Computed values

Task: estimate the r2SCAN meta-GGA result for hexagonal Cu1 Li1 S1 (P63/mmc, #194) ((0001) plane strained biaxially by +3%, remaining dimensions unchanged) (remark: doubtful).
Answer: total (electronic + ionic) dielectric constant 40

Task: estimate the HSE06 hybrid DFT result for rhombohedral Pb2 S1 Se1 (R-3m, #166) (ε_[1-100] = -0.5%, uniaxial).
Answer: calculated minimum direct band gap 0.947 eV
In experiments on unstrained PbS0.5Se0.5 (alloy, Fm-3m), the band gap is 0.33 eV (300 K).

Q: What does PET-OMat-S (machine-learned potential) give for trigonal Ni1 Sn2 Zn1 (P-3m1, #164) (at 7.5 GPa) (remark: without LO-TO splitting)?
A: The highest optical phonon frequency at Γ is 268 cm^-1.

Q: What does DFT (PBEsol) give for Pt2CuHg (Fm-3m)?
A: The average volume per atom is 15 Å³/atom.

Q: What does DFT (PBEsol) give for tetragonal Nb1 O6 Ta1 Tl2 (P4/mmm, #123) (ε_[110] = +2%, uniaxial)?
A: The cell length a is 4.059 Å, the c-axis lattice parameter is 8.045 Å, the ρ_calc is 9.757 g/cm^3, the average nearest-neighbor distance is 2.182 Å, the shortest center-to-vertex distance in the O coordination polyhedron is 2.010 Å and the maximum first-shell O–neighbour separation r_max is 2.030 Å.

Q: What does RPBE give for tetragonal Hf1 Ni2 Si2 (I4/mmm, #139) ((100) plane strained biaxially by +3%, remaining dimensions unchanged)?
A: The electronic DOS in a window of about ±0.2 eV centered on the Fermi energy is 0.562 states/eV per atom.

Q: What does DFT (PBEsol) give for trigonal Te (remark: without LO-TO splitting)?
A: The highest optical phonon frequency at Γ is 125 cm^-1.
Experimentally, it has a highest zone-centre phonon of 142 cm⁻¹ (Raman).

Q: What does SCAN give for B3P2As (Imm2) (remark: doubtful)?
A: The electron band mass is 0.30 m_e.